| formula | space group | case | functional | cell volume per atom [Å³ per atom] | measured |
|---|---|---|---|---|---|
| Ta2Ga3 | P4/m | - | r²SCAN | 16.1 | - |
| HgP6Sn3Zn2 | P-4m2, No. 115 | -2% biaxial strain in the (110) plane | PET-MAD-S 1.6 (machine-learned potential) | 23.1 | - |
| 2H-AlN | - | +1.5% biaxial strain in the (0001) plane | LDA | 10.4 | unstrained AlN (P63mc): volume = 10.43 Å³/atom (diffraction) |
| FePtPd2Ni4 | Pmm2 | -0.5% biaxial strain in the (010) plane | GGA-PBEsol | 12.2 | - |
| CuPt-ordered InGaSb2 | R3m | - | PBE+D3(BJ) | 32.2 | - |
| CoNi2Si6 | Immm, No. 71 | - | PET-OMat-S (machine-learned potential) | 13.0 | - |
| AlCdInO4 | Imma, No. 74 | +3% biaxial strain in the (001) plane | MACE-MPA-0 (machine-learned potential) | 12.8 | - |
| B1 AgBr | - | at 6 GPa | LAK | 23.4 | AgBr (Fm-3m) at ambient pressure: volume = 24.07 Å³/atom (diffraction) |
| BN | P-6m2 | -1.5% biaxial strain in the (0001) plane | GFN1-xTB (tight binding) | 9.0 | unstrained BN (F-43m): volume = 5.91 Å³/atom (diffraction) |
| CaCu5-type Co5La | P6/mmm, No. 191 | +0.5% uniaxial strain along [1-100] | GGA-PBEsol | 13.9 | unstrained Co5La (P6/mmm): volume = 14.96 Å³/atom (diffraction) |
| BiSe | Fm-3m, No. 225 | at 3 GPa | PBE+D4 | 26.8 | BiSe (Fm-3m) at ambient pressure: volume = 26.87 Å³/atom (diffraction) |
| Fe4MnTa | P-6m2, No. 187 | - | MACE-MPA-0 (machine-learned potential) | 12.5 | - |
| BiSbTe3 | R3m, No. 160 | - | rev-vdW-DF2 | 33.7 | - |
| AsBiCa4 | I4mm, No. 107 | at 1.5 GPa | GGA-PBE | 30.0 | - |
| Co3Fe2Ni2Pt | Pmmm, No. 47 | - | GGA-PBEsol | 11.2 | - |
| cubic GaN | - | +2.4% biaxial strain in the (110) plane | GGA-PBEsol | 11.8 | unstrained GaN (P63mc): volume = 11.52 Å³/atom (diffraction) |
| GeMoSi3Ti3 | Pmm2, No. 25 | - | GGA-PBEsol | 14.5 | - |
| Au5Sr | P6/mmm, No. 191 | - | AM05 | 21.1 | volume = 21.10 Å³/atom (diffraction) |
| Zn3InAlO6 | R3m | +1.5% uniaxial strain along [11-20] | GGA-PBE | 12.0 | - |
| AlB2-type B2Nb | P6/mmm, No. 191 | at 10 GPa | rSCAN | 8.9 | - |
| Ba2O6TiZr | P4mm, No. 99 | -2% uniaxial strain along [100] | LDA | 13.2 | - |
| AlGa2O6Sc | Cm, No. 8 | at 10 GPa | SevenNet-0+D3(BJ) (machine-learned potential) | 9.8 | - |
| trigonal F6GeK2 | - | +1% uniaxial strain along [0001] | MACE-MPA-0+D3(BJ) (machine-learned potential) | 14.5 | unstrained F6GeK2 (P-3m1): volume = 14.13 Å³/atom (diffraction) |
| AgCu2Pt | F-43m, No. 216 | at 6 GPa | PET-OMat-S (machine-learned potential) | 14.0 | - |
| AlP3Sc2 | Immm, No. 71 | - | PET-OMat-S (machine-learned potential) | 18.1 | - |
| Si3Sn | R-3m, No. 166 | - | revTPSS | 24.8 | - |
| ferroelectric LiNbO3 | - | +1% uniaxial strain along [1-100] | GGA-PBE | 10.9 | unstrained LiNbO3 (R3c): volume = 10.62 Å³/atom (300 K, diffraction) |
| MoVS2Se2 | P-6m2 | +2.4% biaxial strain in the (0001) plane | PBE+D3(BJ) | 18.9 | - |
| HfO8Zr3 | P4/mmm, No. 123 | at 1.5 GPa | r2SCAN+SOC | 10.9 | - |
| Ru2Si | Pnma, No. 62 | - | PET-OMat-S (machine-learned potential) | 13.2 | - |
| As2CuNiSr | I-4m2, No. 119 | -1.5% uniaxial strain along [100] | GGA-PBEsol | 17.5 | - |
| CoGa8Y2 | P4/mmm, No. 123 | +1.6% biaxial strain in the (110) plane | MACE-MPA-0 (machine-learned potential) | 18.7 | - |